Within r²SCAN+rVV10, Ba4O3 (R-3m) is found to have a formation energy of -2.38 eV per atom. Within r²SCAN+rVV10, a (310)-oriented surface of ZnSc₂O₄ (No. 227) is found to have a surface formation energy of 1.68 J m⁻². barium cadmium niobate (No. 164) was studied in r2SCAN, where its formation energy equals -2.98 eV per atom. Within r2SCAN, CsCl-type ScRu is found to have a r2SCAN square-wire resistivity ρ (w = 8 nm, T = 300 K) of 11.5 uOhm cm. Within HSE06 with spin-orbit coupling where it matters, over all directions, ZnAuGaS₃ (No. 8) is found to have an electron effective mass of 0.18 m_0. Within phonons alone in r²SCAN, at 300 K, La3Bi2Te (Immm) is found to have an electron MFP at 300 K from r²SCAN of 10.9 nm. Within full matrix elements in PBEsol, on HSE06's bands, Rb₅TbO₄ (No. 59) is found to have an electron mobility μ_e (full matrix elements) of 34 cm2/V·s. Within r²SCAN+rVV10, Sr₃Bi₂Te₂S₄ (No. 166) is found to have an incompressibility of 38 GPa. MgZn₂S₃ (No. 36) was studied in fully quasi-harmonic phonons in HSE06 (with r²SCAN's k-mesh correction), where its average linear thermal expansion coefficient at 300 K (HSE06, full QHA) equals 6.7 ×10⁻⁶ K⁻¹. layered Li₂MnO₃ (No. 12) was studied in r²SCAN+rVV10, where its largest atom-resolved magnetic moment equals 2.47 μB, its saturation magnetisation μ_0M_s equals 0.00 T and its E(lowest non-FM order) − E(FM) equals -1 meV per magnetic atom. When Li2MnO3 (C2/m) is measured, the ordered moment is 2.345 μB (for Mn, 6 K, neutron powder diffraction). Na3Cd5 (I-4m2) was studied in r²SCAN+rVV10, where its plasma frequency anisotropy ω_p,mid/ω_p,max along the principal axes equals 1, its α_sol (flat surface) equals 21 %, its daylight transmittance at a film thickness of 10 nm equals 24 %, its plasmonic quality factor −ε_1/ε_2 at 633 nm equals 1.51, its 633 nm reflectivity equals 81 % and its reflectivity difference ΔR between polarisations at λ = 633 nm equals 2 points. tetragonal triiron boride (No. 82) was studied in r2SCAN, where its cell volume per atom equals 9.9 Å^3/atom. Within r2SCAN, a (0001)-oriented surface of Zr₃VFe₈ (No. 160) is found to have a surface formation energy of 2.36 J m⁻². Li3Ti2V3O10 (P1) was studied in r²SCAN+U, where its calculated band gap equals 1.37 eV. Within ensemble Monte Carlo (on r²SCAN's valleys corrected by HSE06), Cd4Te3Se (Pmm2) is found to have an electron velocity roll-off from the peak field E_p to 2E_p of 32 %, a peak electron drift velocity of 1.48 10⁷ cm/s, a field E at which electron v_d reaches 90% of v_max of 11 kV/cm, a Monte Carlo electron mobility along the field of 1300 cm2/V·s, a field strength at which the electron drift velocity v_d peaks of 15 kV/cm and an average carrier energy for electrons under a 100 kV/cm applied field of 1.163 eV. Within r2SCAN, LuSi2 (Cmcm) is found to have a width of the photon-energy range with indefinite permittivity of 0.00 eV, a chroma of 5, a L* value of 75, a redness (a*) of 4, a b* (yellowness/blueness) of 3 and a smallest principal plasma frequency ħω_p of 3.43 eV.